Compound  Space group  Case  Functional  Result  measured
ordered Ge1.5Sn0.5SiN4  Pm, no. 6  -  PBE  crystallographic density D_x 4.716 g/cm^3; average nearest-neighbour interatomic distance 1.811 Å; lattice parameter a 8.101 Å; length of lattice vector b 3.104 Å; unit-cell edge length c 8.123 Å; β (conventional cell) 119.5 deg  -
intermetallic CoNiCu2Al6  P3m1, no. 156  -  r2SCAN  density of electronic states g(E) within roughly 0.4 eV on either side of the Fermi level 0.222 states/eV per atom  -
In2PBr(100) slab  Pmn2_1, no. 31  thickness t = 8.3 Å  PET-OMAD-S (machine-learned potential)  surface energy 0.1 J/m²  -
SnSb2Se2Te2  R3m  sheet, 1 layer  PBE+D3(BJ)  hole effective mass m_h* harmonically averaged over directions 0.210 m_0  -
hafnium tungsten nitride (HfWN2)  P-6m2, no. 187  (11-20)-oriented surface, thickness t = 4.4 Å  PET-OMat-S (machine-learned potential)  surface energy 2.0 J/m²  -
WC-type niobium nitride(11-20) slab  P-6m2, no. 187  thickness t = 8.8 Å  PET-OMat-S (machine-learned potential)  surface energy 2.7 J/m²  -
boron nitride  P-6m2, no. 187  sheet, 2 monolayers  HSE06@PBE  computed electronic band gap 5.7 eV  BN (P-6m2): optical gap = 5.83 eV (film, 1 layer, UV-vis absorption)
zincblende zinc sulfide(110) slab  -  thickness t = 3.9 Å  r2SCAN  computed electronic band gap 3.3 eV  bulk ZnS (β, F-43m): band gap = 3.6 eV (0 K)